WC run on silver (No. 229) finished: cell volume per atom = 16.8 Å3/atom; vs measured: Ag (Fm-3m): volume = 17.05 Å³/atom (293 K, diffraction)
OFR2 run on Al2MoW5 (No. 115) finished: cell volume per atom = 15.2 Å3/atom
PET-MAD-S 1.6 (machine-learned potential) run on zirconium monogermanide (No. 62) finished: cell volume per atom = 18.9 Å3/atom
rVV10 run on Sn5Ge3Te4 (No. 8) finished: cell volume per atom = 34.4 Å3/atom
PET-OMat-S (machine-learned potential) run on Fe13Ge3 (Pm-3m) finished: cell volume per atom = 11.7 Å3/atom
EAM (force field) run on Al8Cu2Ag2Pt3Ni (No. 42) finished: cell volume per atom = 15.0 Å3/atom
SevenNet-0+D3(BJ) (machine-learned potential) run on zinc metastannate (No. 5) finished: cell volume per atom = 17.0 Å3/atom
PET-OMat-S (machine-learned potential) run on TaAg (Pm-3m) finished: cell volume per atom = 17.9 Å3/atom
SevenNet-0 (machine-learned potential) run on Hf2TiIrO8 (Cmm2) finished: cell volume per atom = 11.9 Å3/atom
PET-OMat-S (machine-learned potential) run on Ga4PSb3 (No. 215) finished: cell volume per atom = 27.6 Å3/atom
r2SCAN run on scandium(III) telluride (No. 12) finished: cell volume per atom = 30.3 Å3/atom; vs measured: Sc2Te3 (Fddd): volume = 29.41 Å³/atom (298 K, diffraction)
r2SCAN+SOC run on ZnPtTi4 (No. 123) finished: cell volume per atom = 16.0 Å3/atom
MACE-MPA-0 (machine-learned potential) run on wurtzite-derived beryllium silicon nitride finished: cell volume per atom = 8.5 Å3/atom; vs measured: volume = 8.36 Å³/atom (diffraction)
PBEsol run on Sn2Cd2RbCs3Te8 (No. 16) finished: cell volume per atom = 37.2 Å3/atom
r2SCAN run on Mo10CuRhAl4 (I-42m) finished: cell volume per atom = 15.0 Å3/atom
r2SCAN+rVV10 run on Zr2Ni2In (Cmmm) finished: cell volume per atom = 17.4 Å3/atom